DFT results

Task: estimate the the study of adsorption in HSE06 (starting from r2SCAN+rVV10's structures) result for the (0001) surface of Rb₃Au₃Sb₂ (R3̄m, rhombohedral).
Answer: ΔE_ads(CO) at the HSE06 level -0.09 eV

Q: What does RPBE give for the (01-12) surface of Re4As6Se3 (R3m)?
A: The ΔE_ads(CO) at the RPBE level is -1.39 eV.

Task: estimate the r2SCANh result for Sr₂₄Sn₃CO₃₂ (Pm3̄m, cubic).
Answer: calculated E_gap 2.45 eV

Task: estimate the HSE06, as a correction to r2SCAN+rVV10 result for the (100) surface of Cu₂MgSiSe₂S₂ (C2, monoclinic).
Answer: HSE06 ionization potential of the most stable surface 5.53 eV and HSE06 electron affinity 2.99 eV

Q: What does DD-RSH-CAM with spin-orbit coupling give for InAl₃N₄ (Cm, monoclinic)?
A: The calculated E_gap is 4.10 eV.

Q: What does r2SCAN give for the (111) surface of Hf₂CuSi₄ (Cmcm, orthorhombic)?
A: The WF is 4.27 eV.

Q: What does r2SCAN+rVV10 give for BaY₂O₂ (I4/mmm, tetragonal)?
A: The calculated density is 4.01 g/cc, the ΔE vs. competing phases is 85 meV/atom, the E_coh is 5.85 eV atom⁻¹ and the total DOS at the Fermi energy is 0.49 per eV per atom.

Q: What does HSE06 give for zirconium molybdenum phosphate (Zr₂MoO₄(PO₄)₂) (Pbcn, orthorhombic)?
A: The formation energy per atom is -2.77 eV atom⁻¹.

Q: What does rev-vdW-DF2 give for TbTeI (Pmmn, orthorhombic) (remark: 4f moments left out)?
A: The net magnetic moment μ is 0.00 μB/atom.

Task: estimate the r2SCAN result for Ag₇Cd (Fm3̄m, cubic).
Answer: atomic volume 17.6 A^3/atom

Task: estimate the r2SCAN result for ilmenite-type ZnSnO3 (R-3).
Answer: self-trapping energy EST of a hole 0.31 eV, separation between the STH level and the top of the valence band 1.19 eV and depth of the self-trapped hole level on O 1.19 eV

Q: What does r2SCAN give for Ta₆CN₂ (P3̄1m, trigonal)?
A: The net magnetic moment μ is 0.00 μB/atom.

Q: What does r2SCAN+rVV10 give for Hg₈Cd₇NbTe₈Se₈ (P1, triclinic) (remark: the magnetic order is undecided)?
A: The net magnetic moment μ is 0.07 μB/atom.

Task: estimate the r2SCAN result for Ag₂CuAsO₄ (P1, triclinic).
Answer: atomic volume 13.5 A^3/atom

Q: What does r2SCAN give for LiTlSe (P4/nmm)?
A: The formation energy per atom is -0.91 eV atom⁻¹.

Q: What does r2SCAN, harmonic give for orthorhombic calcium metagermanate perovskite?
A: The lowest Γ-point optical phonon frequency (r2SCAN, negative if imaginary) is 150 cm⁻¹, the maximum Γ-point phonon frequency ω_max (r²SCAN, no non-analytic term correction) is 794 cm⁻¹, the r2SCAN minimum phonon frequency ω_min over cell-doubling modes (< 0 if imaginary) is 105 cm⁻¹, the frequency of the most unstable phonon mode from r2SCAN (negative, or 0 if all modes are stable) is 0 cm⁻¹, the max. phonon freq. (r2SCAN) is 794 cm⁻¹ and the phonon DOS centroid (r2SCAN) is 368 cm⁻¹.

Q: What does r2SCAN+rVV10 give for La₅Ge₂C₂ (Pnma, orthorhombic)?
A: The formation energy per atom is -0.58 eV atom⁻¹.

Task: estimate the r2SCAN+D4 result for kermesite (antimony oxysulfide).
Answer: formation energy per atom -0.69 eV atom⁻¹

Task: estimate the r2SCAN result for the (121) surface of HfAu2 (Immm).
Answer: γ_surf 1.57 J/m²

Q: What does r2SCAN give for the (101) surface of SrAg₈In₄ (I4/mmm, tetragonal)?
A: The γ_surf is 0.55 J/m².

Task: estimate the r2SCAN result for the (100) surface of Mg₂Al₇ (C2/m, monoclinic).
Answer: γ_surf 0.94 J/m²

Q: What does r2SCAN+rVV10 give for Ag₂BeSiSe₄ (I4̄, tetragonal)?
A: The calculated density is 5.36 g/cc, the ΔE vs. competing phases is 19 meV/atom and the E_coh is 3.70 eV atom⁻¹.

Task: estimate the r2SCAN result for W₂Si (I4/mcm, tetragonal).
Answer: calculated density 15.22 g/cc, ΔE vs. competing phases 22 meV/atom, E_coh 7.01 eV atom⁻¹ and total DOS at the Fermi energy 0.54 per eV per atom

Q: What does r2SCAN give for the V(O)× defect in CaCu₃Ir₄O₁₂ (Im3̄, cubic)?
A: The total magnetic moment difference (cell with one vacancy minus perfect cell) is -0.01 Bohr magnetons.

Q: What does r2SCAN give for the (10-13) surface of Ti2Nb3Mo4 (P-3m1)?
A: The WF is 4.56 eV.

Task: estimate the ensemble Monte Carlo (on r2SCAN's valleys corrected by HSE06) result for chalcopyrite MgSnAs₂ (bands: hse06, direction: fastest, kelvin: 300, field: 100, length: 50).
Answer: maximum electron drift velocity 1.89 10⁷ cm/s, field E at which electron vd reaches 90% of v_max 6.9 kV/cm, field Ep at the maximum of the electron velocity-field characteristic 9.7 kV/cm, relative decrease in electron velocity between the peak-velocity field and twice that field 35 %, electron drift velocity at 100 kV/cm 0.60 10⁷ cm/s and electron ⟨E⟩ at 100 kV/cm 0.639 eV

Q: What does r2SCAN give for Rb₈Li₈Mg₇RuO₁₆ (Cm, monoclinic)?
A: The calculated density is 3.72 g/cc, the ΔE vs. competing phases is 72 meV/atom and the E_coh is 4.01 eV atom⁻¹.

Q: What does r2SCAN give for Ca₃PI₃ (I4₁32, cubic)?
A: The atomic volume is 33.9 A^3/atom.
Experimentally, it has a volume of 33.35 Å³/atom (diffraction).

Q: What does r2SCAN give for the (210) surface of Pr₂ScSi₂ (P4/mbm, tetragonal)?
A: The γ_surf is 1.28 J/m².

Task: estimate the r2SCAN+rVV10 result for Pb₃Ge (P4̄m2, tetragonal).
Answer: calculated density 7.98 g/cc, ΔE vs. competing phases 282 meV/atom, E_coh 3.06 eV atom⁻¹ and total DOS at the Fermi energy 0.22 per eV per atom

Task: estimate the r2SCANh result for Ca₃SnTe₄ (P4/mmm, tetragonal).
Answer: formation energy per atom -1.53 eV atom⁻¹

Task: estimate the r2SCAN result for the (1-12) surface of Mn3Fe9Rh (P1).
Answer: γ_surf 2.14 J/m²